Relaxed structures from a DFT study of As on Al's site in AlN (P63mc)

They can include metastable forms, forms that only their symmetry keeps from distorting, and reference structures, such as a clean host or a free molecule. Many lattices were held, and may come from another functional.

A supercell with the defect (35 Al, 1 As and 36 N atoms, charge -1, net moment 1 μB), relaxed in r2SCAN:
72
Lattice="9.3154 0 0 4.6577 8.0673 0 0 0 9.952" pbc="T T T"
Al 3.086 1.81 0.017
Al 4.664 4.487 0.013
Al 10.873 4.458 0.017
Al 9.32 7.175 0.01
As 9.613 1.964 0.137
N 3.107 1.787 1.923
N 6.22 1.789 1.902
N 4.664 4.487 1.909
N 7.788 4.47 1.89
N 10.863 4.488 1.923
N 6.212 7.2 1.89
N 9.318 7.174 1.908
N 12.421 7.183 1.902
Al 4.665 0.899 2.495
Al 3.103 3.585 2.497
Al 6.224 3.578 2.485
Al 4.657 6.292 2.485
Al 7.765 6.277 2.479
Al 10.873 6.282 2.495
Al 1.583 0.893 2.615
Al 7.728 0.877 2.591
Al 9.327 3.615 2.615
N 9.302 1.786 2.667
N 4.657 0.895 4.387
N 3.11 3.589 4.392
N 6.211 3.587 4.383
N 4.658 6.276 4.383
N 7.762 6.275 4.375
N 10.866 6.276 4.387
N 1.644 0.843 4.503
N 7.654 0.835 4.485
N 9.314 3.693 4.503
Al 9.297 1.784 4.748
Al 3.137 1.799 5.005
Al 6.181 1.795 5.01
Al 4.662 4.485 4.978
Al 7.741 4.508 5
Al 10.888 4.508 5.005
Al 6.221 7.141 5
Al 12.406 7.146 5.009
Al 9.316 7.173 4.982
N 9.298 1.784 6.77
N 3.127 1.812 6.88
N 6.177 1.814 6.882
N 4.66 4.484 6.878
N 7.729 4.499 6.878
N 10.894 4.493 6.881
N 6.208 7.135 6.878
N 12.422 7.133 6.882
N 9.315 7.172 6.89
Al 1.535 0.899 7.326
Al 9.308 3.57 7.326
Al 7.757 0.894 7.413
Al 4.655 0.902 7.499
Al 3.113 3.591 7.474
Al 6.203 3.585 7.479
Al 4.653 6.27 7.479
Al 7.762 6.275 7.483
Al 10.871 6.272 7.499
N 7.596 0.801 9.243
N 1.636 0.851 9.206
N 9.317 3.681 9.207
N 4.627 0.902 9.393
N 3.124 3.597 9.368
N 6.209 3.585 9.378
N 10.856 6.247 9.393
N 4.656 6.275 9.378
N 7.761 6.275 9.379
Al 6.217 1.772 9.944
Al 7.763 4.476 9.936
Al 6.204 7.175 9.936
Al 12.404 7.188 9.944

A supercell with the defect (95 Al, 1 As and 96 N atoms, charge -1, net moment 1 μB), relaxed in r2SCAN:
192
Lattice="12.4205 0 0 6.2102 10.7565 0 0 0 14.928" pbc="T T T"
Al 3.102 1.812 0.024
Al 6.201 1.795 0.01
Al 9.315 1.771 0
Al 4.663 4.485 0.006
Al 7.769 4.477 0.006
Al 13.988 4.469 0.024
Al 6.209 7.179 0.006
Al 9.315 7.171 0.003
Al 12.424 7.164 0.006
Al 15.522 7.162 0.01
Al 10.864 9.867 0.006
Al 13.975 9.861 0.003
Al 17.06 9.871 0
As 12.724 1.967 0.152
N 3.11 1.784 1.929
N 6.209 1.796 1.909
N 9.319 1.786 1.911
N 4.655 4.48 1.909
N 7.772 4.48 1.908
N 10.889 4.467 1.899
N 13.969 4.49 1.929
N 6.213 7.18 1.908
N 9.316 7.171 1.902
N 12.421 7.169 1.908
N 15.527 7.168 1.909
N 7.761 9.886 1.899
N 10.867 9.861 1.908
N 13.971 9.859 1.908
N 17.075 9.866 1.911
Al 4.664 0.896 2.506
Al 7.763 0.898 2.495
Al 3.098 3.582 2.512
Al 6.213 3.586 2.495
Al 9.33 3.574 2.499
Al 4.659 6.277 2.495
Al 7.764 6.276 2.492
Al 10.87 6.269 2.493
Al 13.976 6.281 2.506
Al 6.208 8.982 2.499
Al 9.311 8.968 2.493
Al 12.42 8.963 2.494
Al 15.527 8.963 2.495
Al 1.584 0.89 2.622
Al 10.832 0.875 2.6
Al 12.431 3.615 2.622
N 12.406 1.784 2.665
N 4.674 0.896 4.403
N 7.744 0.896 4.395
N 3.107 3.587 4.413
N 6.212 3.588 4.394
N 9.317 3.586 4.403
N 4.66 6.275 4.394
N 7.763 6.275 4.391
N 10.859 6.284 4.392
N 13.98 6.289 4.403
N 15.516 8.948 4.395
N 6.212 8.966 4.403
N 9.319 8.952 4.392
N 12.418 8.963 4.393
N 1.649 0.842 4.509
N 10.762 0.835 4.502
N 12.421 3.696 4.509
Al 12.41 1.787 4.767
Al 3.136 1.793 5.026
Al 6.21 1.794 4.987
Al 9.281 1.791 5.019
Al 4.662 4.484 4.985
Al 7.762 4.483 4.981
Al 10.852 4.506 5.023
Al 13.988 4.508 5.026
Al 6.211 7.17 4.981
Al 9.314 7.17 4.982
Al 12.418 7.171 4.982
Al 15.527 7.171 4.987
Al 7.776 9.834 5.023
Al 17.06 9.832 5.019
Al 10.866 9.859 4.982
Al 13.972 9.859 4.98
N 12.416 1.79 6.815
N 3.124 1.802 6.912
N 6.209 1.794 6.885
N 9.29 1.802 6.906
N 4.665 4.486 6.882
N 7.755 4.486 6.879
N 10.847 4.495 6.91
N 13.99 4.494 6.912
N 6.21 7.162 6.879
N 9.313 7.169 6.881
N 12.418 7.172 6.882
N 15.526 7.169 6.885
N 7.763 9.835 6.91
N 17.074 9.833 6.906
N 10.867 9.857 6.882
N 13.969 9.858 6.881
Al 1.536 0.904 7.42
Al 10.876 0.901 7.416
Al 12.419 3.568 7.42
Al 4.664 0.893 7.479
Al 7.755 0.892 7.479
Al 3.116 3.592 7.478
Al 6.211 3.586 7.473
Al 9.302 3.59 7.477
Al 4.658 6.275 7.473
Al 7.762 6.274 7.472
Al 10.866 6.282 7.478
Al 13.973 6.282 7.478
Al 6.208 8.95 7.477
Al 9.32 8.958 7.479
Al 12.42 8.963 7.473
Al 15.518 8.959 7.479
N 1.552 0.894 9.34
N 10.86 0.892 9.33
N 12.418 3.587 9.34
N 4.666 0.89 9.37
N 7.753 0.889 9.37
N 3.116 3.592 9.364
N 6.211 3.585 9.371
N 9.304 3.59 9.363
N 4.657 6.276 9.371
N 7.763 6.275 9.371
N 10.868 6.286 9.37
N 13.972 6.285 9.37
N 6.208 8.951 9.363
N 9.325 8.959 9.37
N 12.42 8.964 9.373
N 15.514 8.959 9.37
Al 3.107 1.793 9.925
Al 9.312 1.791 9.932
Al 12.41 1.787 9.909
Al 10.862 4.483 9.924
Al 13.975 4.483 9.925
Al 7.761 9.854 9.924
Al 17.075 9.858 9.932
Al 6.21 1.791 9.966
Al 4.66 4.484 9.962
Al 7.761 4.482 9.964
Al 6.209 7.169 9.964
Al 9.314 7.17 9.964
Al 12.421 7.173 9.965
Al 15.524 7.171 9.966
Al 10.87 9.859 9.965
Al 13.971 9.859 9.967
N 3.112 1.799 11.816
N 9.299 1.8 11.816
N 12.409 1.786 11.805
N 10.851 4.489 11.816
N 13.982 4.484 11.816
N 7.761 9.841 11.816
N 17.077 9.842 11.816
N 6.206 1.793 11.861
N 4.662 4.484 11.856
N 7.759 4.483 11.86
N 6.21 7.167 11.86
N 9.313 7.17 11.86
N 12.42 7.169 11.863
N 15.524 7.167 11.861
N 10.867 9.861 11.863
N 13.971 9.859 11.864
Al 1.552 0.889 12.344
Al 12.414 3.588 12.344
Al 4.649 0.902 12.449
Al 10.848 0.885 12.42
Al 3.104 3.585 12.426
Al 9.317 3.577 12.431
Al 10.867 6.268 12.441
Al 13.974 6.264 12.449
Al 6.204 8.969 12.431
Al 9.31 8.966 12.441
Al 7.769 0.9 12.453
Al 6.21 3.585 12.45
Al 4.657 6.275 12.45
Al 7.761 6.274 12.45
Al 12.421 8.964 12.455
Al 15.532 8.967 12.453
N 1.656 0.846 14.204
N 10.692 0.795 14.235
N 12.428 3.7 14.205
N 4.652 0.905 14.35
N 3.121 3.595 14.327
N 6.213 3.589 14.349
N 9.316 3.58 14.337
N 4.662 6.275 14.349
N 7.762 6.275 14.349
N 10.865 6.274 14.343
N 6.206 8.967 14.337
N 9.313 8.962 14.343
N 7.73 0.899 14.35
N 13.978 6.265 14.35
N 15.512 8.934 14.35
N 12.415 8.96 14.352
Al 10.86 4.478 14.923
Al 7.755 9.856 14.923

A supercell with the defect (35 Al, 1 As and 36 N atoms, charge -1, net moment 1 μB), relaxed in HSE06 with r2SCAN's correction to the forces for the k-mesh:
72
Lattice="9.3133 0 0 4.6567 8.0656 0 0 0 9.9491" pbc="T T T"
Al 3.086 1.807 0.014
Al 4.662 4.484 0.011
Al 10.869 4.457 0.014
Al 9.316 7.171 0.008
As 9.604 1.959 0.132
N 3.102 1.782 1.919
N 6.214 1.784 1.899
N 4.659 4.482 1.906
N 7.783 4.465 1.886
N 10.856 4.482 1.919
N 6.206 7.195 1.886
N 9.312 7.168 1.906
N 12.414 7.177 1.899
Al 4.663 0.897 2.491
Al 3.1 3.582 2.493
Al 6.221 3.575 2.481
Al 4.654 6.289 2.481
Al 7.761 6.273 2.475
Al 10.869 6.278 2.491
Al 1.58 0.892 2.613
Al 7.725 0.876 2.589
Al 9.324 3.611 2.613
N 9.295 1.781 2.673
N 4.656 0.896 4.383
N 3.11 3.589 4.388
N 6.211 3.586 4.379
N 4.658 6.275 4.379
N 7.761 6.274 4.371
N 10.864 6.274 4.383
N 1.647 0.843 4.501
N 7.651 0.834 4.484
N 9.313 3.694 4.501
Al 9.293 1.781 4.742
Al 3.135 1.797 5.001
Al 6.177 1.793 5.006
Al 4.659 4.483 4.973
Al 7.738 4.505 4.997
Al 10.885 4.506 5.002
Al 6.218 7.137 4.997
Al 12.402 7.142 5.006
Al 9.313 7.169 4.977
N 9.291 1.779 6.765
N 3.123 1.807 6.877
N 6.171 1.81 6.878
N 4.655 4.479 6.873
N 7.724 4.494 6.875
N 10.888 4.488 6.878
N 6.203 7.129 6.875
N 12.415 7.127 6.878
N 9.309 7.166 6.884
Al 1.532 0.898 7.319
Al 9.305 3.565 7.32
Al 7.753 0.891 7.407
Al 4.653 0.899 7.494
Al 3.11 3.588 7.47
Al 6.2 3.583 7.475
Al 4.65 6.266 7.474
Al 7.759 6.272 7.478
Al 10.866 6.269 7.494
N 7.602 0.805 9.238
N 1.625 0.862 9.204
N 9.319 3.663 9.205
N 4.627 0.901 9.387
N 3.123 3.596 9.365
N 6.208 3.585 9.373
N 10.854 6.246 9.387
N 4.655 6.274 9.373
N 7.761 6.273 9.374
Al 6.216 1.768 9.937
Al 7.762 4.471 9.93
Al 6.201 7.175 9.929
Al 12.4 7.187 9.937

A supercell with the defect (35 Al, 1 As and 36 N atoms, charge -1, net moment 1 μB), relaxed in PBEsol with r2SCAN's correction to the forces for the k-mesh:
72
Lattice="9.3391 0 0 4.6695 8.0879 0 0 0 9.9644" pbc="T T T"
Al 3.089 1.811 0.013
Al 4.673 4.496 0.01
Al 10.895 4.465 0.013
Al 9.343 7.191 0.007
As 9.62 1.957 0.156
N 3.112 1.787 1.924
N 6.231 1.79 1.902
N 4.671 4.494 1.91
N 7.802 4.478 1.891
N 10.887 4.496 1.923
N 6.223 7.213 1.891
N 9.337 7.188 1.909
N 12.448 7.196 1.902
Al 4.676 0.899 2.494
Al 3.108 3.592 2.496
Al 6.237 3.585 2.484
Al 4.667 6.305 2.484
Al 7.783 6.291 2.478
Al 10.899 6.296 2.494
Al 1.59 0.891 2.611
Al 7.744 0.876 2.585
N 9.323 1.787 2.646
Al 9.35 3.627 2.611
N 4.67 0.897 4.391
N 3.118 3.599 4.395
N 6.227 3.596 4.385
N 4.671 6.293 4.385
N 7.784 6.292 4.377
N 10.895 6.293 4.391
N 1.646 0.848 4.505
N 7.679 0.84 4.486
N 9.339 3.699 4.505
Al 9.32 1.787 4.761
Al 3.144 1.803 5.008
Al 6.195 1.799 5.012
Al 4.672 4.495 4.981
Al 7.758 4.517 5.002
Al 10.916 4.518 5.008
Al 6.234 7.156 5.002
Al 9.339 7.189 4.985
Al 12.438 7.162 5.012
N 9.318 1.784 6.774
N 3.131 1.811 6.889
N 6.19 1.814 6.89
N 4.667 4.491 6.884
N 7.744 4.507 6.885
N 10.917 4.5 6.889
N 6.219 7.147 6.884
N 12.45 7.148 6.89
N 9.335 7.186 6.897
Al 1.537 0.898 7.335
Al 9.329 3.577 7.336
Al 7.777 0.895 7.419
Al 4.666 0.901 7.507
Al 3.118 3.597 7.482
Al 6.216 3.593 7.486
Al 4.663 6.283 7.486
Al 7.78 6.289 7.491
Al 10.896 6.286 7.507
N 1.641 0.849 9.219
N 9.336 3.69 9.22
N 7.633 0.813 9.26
N 4.642 0.905 9.404
N 3.131 3.606 9.379
N 6.224 3.595 9.389
N 4.668 6.29 9.389
N 7.783 6.291 9.391
N 10.886 6.264 9.404
Al 7.781 4.486 9.945
Al 6.219 7.191 9.945
Al 6.232 1.776 9.953
Al 12.436 7.205 9.953
